First-principles data

## AlF4Tl in P4/mmm, #123
r²SCAN+rVV10 results
net spin moment: 0.00 μB per atom

## zircon-type O4SiZr
r²SCAN, Reuss's bound at 300 K results
bulk modulus in the Reuss approximation at T = 300 K from the r2SCAN meta-GGA: 216.5 GPa
experiment: bulk modulus = 227 GPa (zircon, tetragonal, single crystal, high-pressure single-crystal XRD)

## Cd3MnTe4 in I-42m, #121, temperature: 300
Boltzmann equation in r²SCAN results
remark: without scattering by spins
isotropic average of the lattice thermal conductivity at 300 K at the r2SCAN level: 4.9 W/(m·K)
lattice thermal conductivity along the least conductive direction at 300 K (BTE, r2SCAN): 4.77 W/(m·K)
ratio of maximum to minimum directional lattice thermal conductivity at 300 K from the Boltzmann transport equation with the r2SCAN functional: 1.04

## BeCdSe2 in I-42d, #122, temperature: 300, mass of: Cd, mass: 200.6
Boltzmann equation in r²SCAN, with Cd's mass set to 200.6 results
share of κ_lat due to interband phonon tunnelling at 300 K (r2SCAN, Boltzmann equation, mass substitution on one element): 1.68 %
Γ_4ph/Γ_total of heat-carrying phonons at 300 K (r2SCAN, BTE, mass of one element changed): 9.8 %
mean free path Λ_50 at which the normalized cumulative κ_lat reaches 0.5 (r²SCAN BTE, one element's mass modified, T = 300 K): 215.3 nm
a-axis lattice thermal conductivity κ_lat at 300 K with mass substitution on one element (r2SCAN, phonon BTE): 5.82 W/(m·K)
κ_l,b (300 K, BTE, r2SCAN, mass substitution on one element): 5.82 W/(m·K)
c-axis lattice thermal conductivity at 300 K from the Boltzmann transport equation in r2SCAN with the atomic mass of one element altered: 4.81 W/(m·K)

## Ag2CdSe2SiTe2 in P1, #1, temperature: 300
r²SCAN results
maximum directional lattice thermal conductivity at 300 K from the Boltzmann transport equation with r2SCAN: 0.60 W/(m·K)
average LTC at 300 K excluding isotope scattering, from r2SCAN Boltzmann transport calculations: 0.54 W/(m·K)
four-phonon (4ph) share of scattering among the phonons responsible for heat transport at 300 K from the Peierls–Boltzmann equation in r2SCAN: 26.2 %
phonon MFP at 50% of cumulative κ_L at 300 K from the Boltzmann transport equation with r2SCAN: 21.7 nm
lattice contribution to the thermal conductivity along a at 300 K (Boltzmann transport, r2SCAN functional): 0.55 W/(m·K)
lattice thermal cond. κ_latt ∥ b (T = 300 K, r2SCAN, Boltzmann eq.): 0.54 W/(m·K)

## ErCoC in P42/mmc
r²SCAN results
remark: only rough, in a semimetal
ω_p,mid/ω_p,max (principal values): 1

## Al2AsBi in I-42d, #122
Slack's formula on r²SCAN+D3's elastic constants results
lattice thermal conductivity estimated with the Slack equation at 300 K: 6.35 W/(m·K)

## TaTc3V4 in Im-3m, #229, spin-orbit: if heavy
the bands' velocities (r²SCAN, with PBEsol's spin-orbit correction) results
unscreened plasma frequency ω_p from the r²SCAN functional: 5.73 eV

## CdMg14O16Zn in P4/mmm, #123
r²SCAN's bands fitted to HSE06's (with spin-orbit coupling) results
band-gap energy of the bands employed, from HSE06 with spin-orbit coupling (SOC): 4.55 eV

## Hf2Mn3Ta in P6_3/mmc, #194
PBEsol results
modulus of rigidity (G): 65 GPa
E-modulus: 174 GPa

## CaCuSi2 in Cmcm, #63
r²SCAN results
formation energy from the elements: -0.43 eV atom⁻¹

## Al3CaPd in I4mm, #107
r²SCAN results
atomic volume: 19.6 Å³ per atom